- La$_2$YNi$_9$ intermetallic (#166): PET-OMat-S (machine-learned potential) V/N 14.9 Å³/atom
- Cr$_3$FeCo$_4$ intermetallic (#42): PET-OMat-S (machine-learned potential) V/N 10.6 Å³/atom
- In4Al2P5As (P3m1): PET-OMAD-S (machine-learned potential) V/N 24.1 Å³/atom
- Mg$_3$Cd$_2$ZnS$_6$ (magnesium cadmium zinc sulfide) (#156): DFT-PBEsol V/N 22.7 Å³/atom
- Pb$_3$CdSe$_4$ (lead cadmium selenide) (#139), at 8 GPa: SG4 V/N 24.0 Å³/atom
- ordered Mg$_{0.5}$Cd$_{0.5}$Te (#26): DFT-r2SCAN V/N 34.5 Å³/atom
- NbO$_2$ (niobium oxide) (#141), -1.5% biaxial strain in the (001) plane: DFT-r2SCAN V/N 11.5 Å³/atom; vs experiment: unstrained NbO2 (I41/a): volume = 11.72 Å³/atom (diffraction)
- Li$_2$TeCl$_6$ (#162), +4.5% uniaxial strain along [1-100]: PBEsol+D3(BJ) V/N 21.8 Å³/atom
- Rb$_2$PdH$_6$ (rubidium palladium hydride) (#225): DFT-r2SCAN V/N 17.2 Å³/atom
- Ti$_5$Cu$_3$Pt$_2$ intermetallic (#156): DFT-r2SCAN V/N 15.1 Å³/atom
- Cu2GaTiS4 (I-4): MACE-MPA-0 (machine-learned potential) V/N 19.3 Å³/atom
- C$_6$H$_2$Cl$_4$ (#14): DFT (LDA) V/N 14.3 Å³/atom; vs experiment: volume = 15.79 Å³/atom (200 K, diffraction)